| compound | space group | system | method | remark | mean atomic volume [Å³ per atom] | measured |
|---|---|---|---|---|---|---|
| HfZrTi2O8 | Cmm2, orthorhombic | uniaxially strained by -0.5% along [100] | PBEsol | - | 11.4 | - |
| ZrNbW2N4 | Pmm2, orthorhombic | under biaxial strain of -1.5% in the (001) plane | PBEsol | - | 10.3 | - |
| In2PAs | P-4m2, tetragonal | under biaxial strain of +2% in the (110) plane | PW91 | - | 28.2 | - |
| cubic calcium stannate | - | - | PBEsol | - | 13.5 | volume 10.97 Å³/atom (diffraction) |
| CdZn4S5 | R3m, rhombohedral | - | PET-OMAD-S (machine-learned potential) | - | 20.3 | - |
| SnSiO4 | Cmmm, orthorhombic | under biaxial strain of +0.75% in the (010) plane | PW91 | - | 10.6 | - |
| TaNb3Se6 | Pm, monoclinic | under biaxial strain of -1% in the (001) plane | PBE | - | 20.4 | - |
| trigonal GST-147 | - | - | rVV10 | - | 33.1 | - |
| hexagonal lithium iodate | - | uniaxially strained by +1% along [0001] | PET-OMat-S+D3(BJ) (machine-learned potential) | - | 13.0 | unstrained LiIO3 (P63): volume 13.44 Å³/atom (diffraction) |
| Sn3SSe2 | I4/mmm, tetragonal | - | PET-OMat-S (machine-learned potential) | - | 26.9 | - |
| CdPbTe2 | P4/mmm | at 4 GPa | PET-OMat-S (machine-learned potential) | - | 29.8 | - |
| Cs2Sn2Cl3Br3 | Pmm2, orthorhombic | under biaxial strain of -2.4% in the (001) plane | r2SCAN | - | 36.7 | - |
| ZnTa2O6 | C2/m | at 10 GPa | PBEsol | - | 11.3 | ZnTa2O6 (Pbcn) at ambient pressure: volume 11.32 Å³/atom (diffraction) |
| Y2CuO4 | I4/mmm, tetragonal | under an applied pressure of 6 GPa | PBEsol | - | 11.7 | - |
| Ga3AlN4 | Pm, monoclinic | under an applied pressure of 5 GPa | MACE-MPA-0 (machine-learned potential) | - | 11.1 | - |
| NaHTa2O6 | R3, rhombohedral | - | SevenNet-l3i5 (machine-learned potential) | - | 12.8 | - |
| Ga2TeS | R-3m, rhombohedral | - | PBE | - | 22.1 | - |
| Fe3Pt2Pd3Ag4 | P2/m, monoclinic | - | PET-OMat-S (machine-learned potential) | not the ground state | 15.5 | - |
| CdHg4Te5 | I-4m2 | - | Stillinger-Weber (force field) | - | 33.8 | - |
| alpha-germanium | - | - | MACE-MPA-0 (machine-learned potential) | - | 23.4 | volume 22.64 Å³/atom (298 K, diffraction) |
| SnSi7 | Amm2, orthorhombic | - | r2SCAN | - | 21.7 | - |
| Ge2Sc2Te5 | P-3m1, trigonal | - | rev-vdW-DF2 | - | 28.5 | - |
| GaAlAsP | Cm, monoclinic | uniaxially strained by +3% along [100] | PBEsol | - | 21.8 | - |
| MoIr3 | P63/mmc | - | r2SCAN | - | 14.4 | volume 14.29 Å³/atom (diffraction) |